DFT (LDA) run on cubic CrFeCoSi (space group F4̄3m) finished: net magnetization = 0.49 μB per atom; vs experimental value: CrFeCoSi (alloy, Fm-3m): saturation moment per atom = 0.705 μB (saturation magnetization)
DFT-r2SCAN run on orthorhombic Fe₂PtNi₅ (space group Cmmm) finished: net magnetization = 1.30 μB per atom
WC run on monoclinic PtNi₂ (space group P2₁/m), magnetic ordering: ferromagnetic finished: net magnetization = 0.57 μB per atom
RPBE run on stannite copper manganese tin selenide finished: net magnetization = 0.59 μB per atom
DFT-PBE run on MnFe2CoNi8 (space group Pmm2), -0.8% biaxial strain in the (010) plane finished: net magnetization = 1.29 μB per atom
WC run on orthorhombic HfNbTi₂O₈ (space group Cmm2), +4.5% shear, axes [100] and [001] finished: net magnetization = 0.05 μB per atom
DFT (LDA) run on Ce₂TeI₂, 2D form, lattice fixed to that of La₂TeI₂ finished: net magnetization = 0.42 μB per atom
DFT-PBE run on tetragonal K₂ReF₄Cl₂ (space group P4/mmm), under 1.5 GPa pressure finished: net magnetization = 0.32 μB per atom
DFT-r2SCAN run on FeBr2, sheet, +3% biaxial strain in its plane finished: net magnetization = 1.33 μB per atom
r²SCAN+rVV10 run on FePdCo2 (space group I4/mmm), +2.4% biaxial strain in the (001) plane finished: net magnetization = 1.78 μB per atom
DFT-PBE run on hexagonal Co₄GeTi (space group P6̄m2) finished: net magnetization = 0.16 μB per atom
DFT-PBEsol run on MgEr (space group Pm-3m) finished: net magnetization = 1.17 μB per atom